Ti2AgN in P4/nmm, tetragonal; DFT (r2SCAN) (remark: the magnetic order is undecided); max. atomic moment 0.31 μ_B; magnetization 0.11 T; spin polarization ratio at the Fermi energy (absolute value) 5 %; energy gain of the FM state over the most stable alternative spin configuration 8 meV per magnetic atom
PbSm2ZrO7 in P-4m2, tetragonal; DFT (r2SCAN); volume per atom 14.0 Å^3/atom
Na3Cd2SbO6 in C2/m, monoclinic, hydrogen interstitial defect; a hydrogen-like model (on r2SCAN's band mass) (remark: a hydrogen-like estimate); H_i donor transition level below the CBM, calculated with DD-RSH-CAM 0.04 eV; min(E_T − E_V, E_C − E_T) for the deepest defect level in DD-RSH-CAM 0.04 eV
ZrNi4In in F-43m; DFT (r2SCAN); ρ_calc 9.07 g/cc; energy relative to the most stable decomposition products -15 meV per atom; cohesive energy 4.81 eV atom⁻¹; density of states at the Fermi level 0.80 per eV per atom
Ni8PdPt3Ir4O32 in P2; DFT (r2SCAN); net magnetic moment μ 0.08 μ_B/atom
Bi2MgO6 in P-31m, trigonal; DFT (r2SCAN); computed band gap 0.88 eV [measured: Bi2MgO6 (trirutile, P42/mnm): band gap 1.66 eV (powder, UV-Vis diffuse reflectance)]
PbBi25MnThSe18S3 in P1; r2SCAN+rVV10; volume per atom 30.5 Å^3/atom
K5As4 in C2, monoclinic; r2SCAN+rVV10; volume per atom 36.3 Å^3/atom
KNaLa4Ge2Te3 (0001) surface in P3m1, trigonal; DFT (r2SCAN); surface energy per unit area 0.11 J/m2
CdNiPd3O8 in R-3m, rhombohedral; r2SCAN+U; volume per atom 12.5 Å^3/atom
AlVO4 in I-4; r2SCAN+U; modulus of rigidity (G) 13 GPa; Young's modulus of elasticity 25 GPa
Ac5Rh2O12 in C2/m, monoclinic; DFT (r2SCAN); ρ_calc 8.05 g/cc; energy relative to the most stable decomposition products -16 meV per atom; cohesive energy 6.02 eV atom⁻¹; density of states at the Fermi level 0.19 per eV per atom
Li4Pd2SnGe (01-12) surface in R3m, rhombohedral; RPBE; ΔE_H (RPBE) -0.28 eV
TlBa2TaO6 in R-3, rhombohedral, oxygen vacancy; the study of a defect in HSE06 (with r2SCAN's lattice and size correction); donor ionisation energy E_C − E_D calculated with HSE06 1.65 eV; HSE06 energy separation between the deepest anion vacancy level and the nearer band edge 1.65 eV
InCl in Cmcm, (131) surface; r2SCAN+rVV10; surface energy per unit area 0.23 J/m2
Pt8GeB3 (20-21) surface in P-3m1, trigonal; DFT (r2SCAN); surface energy per unit area 1.16 J/m2
ordered OsGa0.5Al1.5 in Amm2, orthorhombic; hybrid DFT (HSE06); computed minimum direct energy gap 0.96 eV; computed band gap in the presence of spin-orbit coupling 0.97 eV
KTiO(OH)3 in R3, rhombohedral; hybrid DFT (HSE06); computed minimum direct energy gap 6.41 eV; ρ_calc 2.04 g/cc; energy relative to the most stable decomposition products 51 meV per atom
TiVGe (111) surface in P4/nmm, tetragonal; DFT (r2SCAN); work function φ 4.47 eV
Ag2HgGeTe3Se in Cm, monoclinic; r2SCAN+rVV10; ρ_calc 6.60 g/cc; energy relative to the most stable decomposition products 27 meV per atom; cohesive energy 2.79 eV atom⁻¹
NaGaTe2 in I-42d, tetragonal; r2SCAN+rVV10; ρ_calc 4.39 g/cc; energy relative to the most stable decomposition products 19 meV per atom; cohesive energy 2.98 eV atom⁻¹
BaMg2N2 in P-3m1, trigonal; DD-RSH-CAM with spin-orbit coupling; computed lowest direct band-to-band transition energy minus band gap in DD-RSH-CAM 0.35 eV
ZrNi4Ge2 in P42/mnm, tetragonal; DFT-LDA; ρ_calc 8.86 g/cc; energy relative to the most stable decomposition products 32 meV per atom; density of states at the Fermi level 0.73 per eV per atom
Ta2OsAu (001) surface in P4/nmm, tetragonal, slab: large; RPBE; *CO adsorption energy ΔE from RPBE -0.22 eV